Simulation summary

optB88-vdW run on Pt8Sn(110) slab (I4/mmm, #139), 11.8 Å thin film finished: theoretical bandgap energy = 0.00 eV
DFT-PBEsol run on Y5P4Sb (R-3m), (11-20) surface, 8.0 Å film finished: theoretical bandgap energy = 0.00 eV
r²SCAN+SOC run on PtRu5 (P-6m2, #187) finished: theoretical bandgap energy = 0.00 eV
DFT-HSE06 run on Cd2Se3Zn(10-10) slab (P31m, #157), 18.8 Å thin film finished: theoretical bandgap energy = 2.13 eV [observed: bulk Cd2Se3Zn (alloy, P63mc): band gap 1.99 eV (295 K, photoluminescence)]
HISS run on Sc3Se2S (Immm) finished: theoretical bandgap energy = 0.00 eV
DFT-r2SCAN run on SrCaGa2 (Amm2), (010) surface, 8.5 Å film finished: theoretical bandgap energy = 0.00 eV
DFT-HSE06 run on Ag5Ti2 (I4/mmm, #139) finished: theoretical bandgap energy = 0.00 eV
DFT-r2SCAN run on Al3Ga2Mg3Pd(10-10) slab (P-62m, #189), 5.9 Å thin film finished: theoretical bandgap energy = 0.00 eV
DFT-HSE06 run on AuSnAs (C2), (100) surface, 16.7 Å film finished: theoretical bandgap energy = 0.00 eV
HISS run on GaMg2MnN4(010) slab (Pmn21, #31), 11.4 Å thin film finished: theoretical bandgap energy = 2.15 eV
DFT-HSE06 run on Ir4Sc3Ti(110) slab (P4/mmm, #123), 10.9 Å thin film finished: theoretical bandgap energy = 0.00 eV
DFT-HSE06 run on AsAuCa, thin (11-20)-oriented layer, approximately 11 Å thick, indexed in the ordered unit cell, with Bi on the outermost As sites finished: theoretical bandgap energy = 0.00 eV
DFT-HSE06 run on AgAuIn(110) slab (I4mm, #107), 10.1 Å thin film finished: theoretical bandgap energy = 0.00 eV
DFT-HSE06 run on Au2BiY2(100) slab (P4/mbm, #127), 7.9 Å thin film finished: theoretical bandgap energy = 0.00 eV
DFT-PBEsol run on Sr2CaRuO6 (Fm-3m) (remark: not the ground state) finished: theoretical bandgap energy = 0.00 eV
DFT-HSE06 run on Ca5MnP4 (Cm) (remark: not the ground state) finished: theoretical bandgap energy = 1.52 eV
DFT-HSE06 run on ZrPd5Zn4 (P4/mmm), (101) surface, 11.8 Å film finished: theoretical bandgap energy = 0.00 eV
HSE06@PBE run on Hf2Se6Zr (C2/m, #12), 2D form, 2 monolayers finished: theoretical bandgap energy = 1.31 eV
DFT-PBEsol run on Al2AsGa3P4 (Cm, #8) finished: theoretical bandgap energy = 1.11 eV
v2-sregTM run on Ga2Po2Te2Zn (C2, #5) finished: theoretical bandgap energy = 0.44 eV
DFT-PBEsol run on Au8AgIn2 (Immm), (001) surface, 11.8 Å film finished: theoretical bandgap energy = 0.00 eV
DFT-HSE06 run on Ag2HgS4Si (Pmn21, #31) finished: theoretical bandgap energy = 1.73 eV
DFT-r2SCAN run on AuMg4Pd3(11-20) slab (R-3m, #166), 6.7 Å thin film finished: theoretical bandgap energy = 0.00 eV
DFT-PBEsol run on GaLaPd(10-10) slab (P-62m, #189), 18.6 Å thin film finished: theoretical bandgap energy = 0.00 eV
DFT-HSE06 run on SnGe3PbC5 (R3m) finished: theoretical bandgap energy = 0.00 eV
DD-RSH-CAM run on Ca9TeSe2C9 (P-62m) finished: theoretical bandgap energy = 2.20 eV
DFT-HSE06 run on Hg5S2Se2Te (I-4m2) finished: theoretical bandgap energy = 0.00 eV
DFT (LDA) run on kullerudite (NiSe2), (001) face, 3.6 Å thin film finished: theoretical bandgap energy = 0.00 eV
HSE12s run on NSnTi2 (R3m, #160) finished: theoretical bandgap energy = 0.00 eV
DFT-HSE06 run on Ba3O9SrTa2 (P-3m1, #164) finished: theoretical bandgap energy = 4.59 eV
HISS run on Cr2MoS2Se4 (P3m1, #156) (remark: doubtful: a missing or small moment may come from starting with too little spin, or none) finished: theoretical bandgap energy = 0.67 eV
DFT-HSE06 run on Cd3HgS2Se2(11-20) slab (R3m, #160), 10.5 Å thin film finished: theoretical bandgap energy = 1.92 eV